First-principles data

Task: estimate the PET-OMat-S (machine-learned potential) result for Zn₂Cd₂S₂SeTe [#40].
Answer: aggregate shear-wave velocity VS 2.034 km s⁻¹ and Debye temperature ΘD from the average sound velocity 228.1 K

Q: What does DFT (PBEsol) give for NiCuAl [#74]?
A: The lowest Γ-point phonon frequency excluding acoustic modes (imaginary reported as negative) is -111.5 cm⁻¹.

Q: What does SCAN give for In₂Te [#194] (using the In₂Se cell parameters)?
A: The DOS near EF (about ±0.2 eV) is 0.401 states/eV per atom.

As measured, FeAsO4 (P21/c) has an ordered moment of 4.01 μB (for Fe, 4.2 K, time-of-flight neutron powder diffraction).
Q: What does hybrid DFT (HSE06) give for ferric arsenate [#5]?
A: The largest on-site spin moment is 4.165 μ_B.

Task: estimate the DFT (LDA) result for Nb₂MoAl [#123].
Answer: calculated energy band gap 0.00 eV

Q: What does hybrid DFT (HSE06) give for MnNi₃S₄ [#215] (using the ZnNi₃S₄ cell parameters)?
A: The calculated energy band gap is 0.00 eV.

Q: What does DFT (PBEsol) give for Mn₇Pd₉ [#139] ((110) biaxial strain, ε∥ = +2.4%, ε⊥ = 0) (remark: not the ground state)?
A: The DOS near EF (about ±0.4 eV) is 0.467 states/eV per atom, the spin polarization P close to the Fermi level is -23.17 %, the largest on-site spin moment is 3.958 μ_B, the E_strain is 16.87 meV atom⁻¹ and the mean in-plane stress (negative in compression) is 7.571 GPa.

Q: What does SevenNet-0+D3(BJ) (machine-learned potential) give for BaPbCl [#166]?
A: The C44 is 10.74 GPa and the Poisson's ratio (Hill) is 0.373.

Q: What does DFT (r2SCAN) give for ordered LaAs₀.₈Sb₀.₂ [#139] (+0.75% equibiaxial strain in (001))?
A: The volume per atom is 31.3 A^3/atom.

Q: What does DFT (r2SCAN) give for TaV₅O₁₂ [#12]?
A: The volumetric mass density is 5.681 g/cc, the mean nearest-neighbour (NN) spacing is 1.909 angstrom, the lattice constant a is 8.684 angstrom, the b lattice parameter is 6.510 angstrom, the c lattice constant is 7.106 angstrom and the lattice parameter β (conventional cell) is 114.0 deg.

Task: estimate the DFT (PBEsol) result for Ge₃AsO₄F₃ [#1].
Answer: hole effective mass (harmonic mean over directions) 2.137 m_0

Q: What does DFT (r2SCAN) give for MnNiZn₆ [#139]?
A: The formation energy per atom is -0.12 eV per atom.

Q: What does WC give for Pd₆CoAl₂ [#69] (remark: doubtful: it includes the strain energy of another functional's geometry)?
A: The formation energy per atom is -0.50 eV per atom.

Q: What does PBEsol+DMFT give for Co₂Ni₃Al₃ [#38] (under 5 GPa pressure)?
A: The largest long-lived d-shell local moment in the paramagnetic state is 0.676 μ_B, the max. d-shell μ_inst is 1.490 μ_B and the mass enhancement m*/m is 1.891.

Q: What does r2SCAN+rVV10 give for RuCo₅ [#189]?
A: The volume per atom is 11.2 A^3/atom.

Task: estimate the PET-OMat-S (machine-learned potential) result for CoAu4Cu3 [P3m1].
Answer: C44 21.51 GPa, Poisson's ratio (Hill) 0.419, longitudinal wave speed cL in a polycrystal 3.451 km s⁻¹, aggregate shear-wave velocity VS 1.291 km s⁻¹ and Debye temperature ΘD from the average sound velocity 176.4 K